DFT results

In experiments on ZnCr2S4 (Fd-3m), the bulk modulus is 96 GPa (300 K, synchrotron powder XRD in a diamond anvil cell with helium).
Task: estimate the r²SCAN result for spinel ZnCr₂S₄.
Answer: bulk modulus 96 GPa

Task: estimate the PET-MAD, Reuss's bound at 300 K, on a structure that the potential relaxed and DFT didn't result for AuGa2 in Fm-3m.
Answer: bulk modulus 84 GPa